DFT results

In the lab, unstrained Cs2CuF6 (Fm-3m) shows a volume of 19.41 Å³/atom (diffraction).
Q: What does PET-OMat-S (machine-learned potential) give for Cs2CuF6 (space group Fm-3m, no. 225) (-3% biaxial strain in the (001) plane)?
A: The mean atomic volume is 21 Å³ per atom.

Task: estimate the SevenNet-l3i5 (machine-learned potential) result for K2TaNbO6 (space group R3m, no. 160) (at 6 GPa).
Answer: mean atomic volume 13 Å³ per atom

Q: What does MACE-MPA-0 (machine-learned potential) give for ordered Hf0.5Zr0.5O2 (space group Pmmn, no. 59)?
A: The mean atomic volume is 12 Å³ per atom.

Task: estimate the PET-OMat-S (machine-learned potential) result for Pt2Ni2GeSi3 (space group Pm, no. 6).
Answer: mean atomic volume 14 Å³ per atom

Measurements on MgSiO3 (Pbca) at ambient pressure find a volume of 10.43 Å³/atom (diffraction).
Q: What does r2SCAN give for MgSiO3 (space group Pmn21, no. 31) (at 2 GPa)?
A: The mean atomic volume is 13 Å³ per atom.

Q: What does PBE give for CoNiSi4 (space group R-3m, no. 166) (-2.4% biaxial strain in the (0001) plane)?
A: The mean atomic volume is 13 Å³ per atom.

Task: estimate the PBEsol result for ordered W0.25Mo0.75 (space group P4/mmm, no. 123) (-0.75% biaxial strain in the (001) plane).
Answer: mean atomic volume 15 Å³ per atom

Task: estimate the PBEsol result for Sr2NbTiO6 (space group P4/mmm, no. 123) (+1% biaxial strain in the (001) plane).
Answer: mean atomic volume 13 Å³ per atom

Task: estimate the GFN1-xTB (tight binding) result for Si7Ge4Sn3 (space group Cm, no. 8).
Answer: mean atomic volume 24 Å³ per atom

Q: What does SevenNet-0 (machine-learned potential) give for Au3CuSn4 (space group C2/m, no. 12) (+1% biaxial strain in the (001) plane)?
A: The mean atomic volume is 23 Å³ per atom.

Q: What does CHGNet 0.3.0 (machine-learned potential) give for PbCdS2 (space group P3m1) (at 1 GPa)?
A: The mean atomic volume is 29 Å³ per atom.

Q: What does PBEsol give for MgHfZr2 (space group Pmm2, no. 25) (at 8 GPa)?
A: The mean atomic volume is 20 Å³ per atom.